1. Cu2S (dicopper sulfide) (Pn-3m, #224), +1.5% biaxial strain in the (001) plane: LDA E_strain 0.007 meV/atom, ⟨σ∥⟩ (tension positive) 0.058 GPa
2. TaSiC2 (R3m): GGA-PBE average volume per atom 12 Å3/atom
3. EuH2 (Fm-3m): MACE-MPA-0 (machine-learned potential) average volume per atom 15 Å3/atom; vs experimental value: EuH2 (Pnma): volume = 14.20 Å³/atom (diffraction)
4. GeSi3C4 (Pmm2, #25), -2% biaxial strain in the (001) plane: rev-vdW-DF2 average volume per atom 11 Å3/atom
5. ScTeCl, sheet: r²SCAN (remark: doubtful) average distance from the Sc site to the atoms in its nearest-neighbour shell 2.260 angstrom
6. Li3Ag3SbAs (P3m1): GGA-PBEsol calculated density 6.111 g/cm3, average nearest-neighbor distance 2.637 angstrom, lattice parameter a 4.569 angstrom, c-axis lattice parameter 8.134 angstrom, average distance from the Sb site to its 11 nearest neighbors 2.890 angstrom
7. Mn-Fe-Ni compound MnFe2Ni9 (P-3m1, #164): PET-OMat-S (machine-learned potential) wavenumber of the lowest-lying optical phonon at the Brillouin zone centre (negative if imaginary) 123.0 cm^-1
8. Ge3Si3N8 (P-6, #174): rSCAN calculated minimum direct band gap 3.821 eV
9. Al2S2Te (I41md, #109): r²SCAN me* 0.50 m0
10. Mg3Cd3SeTe5 (Cm, #8): revPBE orientationally averaged effective hole mass (harmonic average) 0.283 m0
11. Ru-Cu-Al compound RuCuAl4 (P4/mmm, #123): rSCAN average DOS within approximately ±0.2 eV of the Fermi level 0.316 states/eV per atom
12. PdPt2NiSi4 (Pm), on the lattice of CoPt2NiSi4: r²SCAN average DOS within approximately ±0.2 eV of the Fermi level 0.259 states/eV per atom